First-principles data

[PBEsol] In2BSb3 (No. 164): bulk elastic modulus = 55 GPa
[LDA] MgCuO2 (P-6m2), +2% biaxial strain in the (0001) plane: volume = 11 A^3/atom
[PBE] MgCo6P4 (No. 187): volume = 11 A^3/atom [measured: volume = 11.62 Å³/atom (diffraction)]
[TPSS] SiSn (No. 186), (0001) biaxial strain, ε = -0.5%: frequency of the lowest Γ-point optical mode (negative values denote imaginary frequencies) = 44.56 cm⁻¹
[PBE] Mg3Zn3W2N8 (No. 6), +3% biaxial (001) strain at constant perpendicular cell length: calculated E_g^dir = 2.954 eV
[PBEsol+D3(BJ)] BiAlO3 (No. 160), at p = 7.5 GPa: electron effective mass m* = 0.26 m0
[WC] CaBe2Ge2 (No. 129): density of electronic states g(E) within roughly 0.2 eV on either side of the Fermi level = 0.156 states/eV per atom
[PBEsol] L12 AgAu3, (001) biaxial strain, ε = +1.5%: density of electronic states g(E) within roughly 0.2 eV on either side of the Fermi level = 0.256 states/eV per atom, mean carrier speed at the Fermi energy = 10.09 10⁵ m/s, strain energy per atom = 2.869 meV per atom, direction-averaged in-plane stress σ_ip (positive for tension) = 1.655 GPa
[PBEsol] SrFeO2 (P4/mmm), +2.4% biaxial strain in the (001) plane: net spin moment = 0.8 Bohr magnetons per atom
[PBE] RbLaAl2As2 (Pm): a = 5.664 Å, length of lattice vector b = 4.115 Å, lattice constant c = 8.846 Å, ρ_calc = 3.534 g/cc, mean nearest-neighbor separation = 2.805 Å, β angle of the conventional unit cell = 102.6 deg
[PBE+D3(BJ)] TaHfSe4 (No. 10), under +2.25% shear between [010] and [001]: density of electronic states g(E) within roughly 0.2 eV on either side of the Fermi level = 0.355 states/eV per atom, strain energy per atom = 1.903 meV per atom, stress in shear = 1.210 GPa
[optB86b-vdW] Pt2Se3Te (P3m1): density of electronic states g(E) within roughly 0.2 eV on either side of the Fermi level = 0.523 states/eV per atom